{"compound": "Ca2P2Se6", "space_group": "P21/c", "method": "hybrid DFT (HSE06)", "theoretical bandgap energy [eV]": 3.24}
{"compound": "HgC8F15", "space_group": "P-1, no. 2", "method": "rev-vdW-DF2", "theoretical bandgap energy [eV]": 3.78}
{"compound": "ZnBe2S3", "space_group": "Cc", "method": "hybrid DFT (HSE06)", "theoretical bandgap energy [eV]": 4.10}
{"compound": "Zn3CdO4", "space_group": "P3m1, no. 156", "method": "DFT (r2SCAN)", "theoretical bandgap energy [eV]": 0.55, "measured": "Zn3CdO4 (alloy, P63mc): band gap 2.46 eV (film, near-band-edge luminescence)"}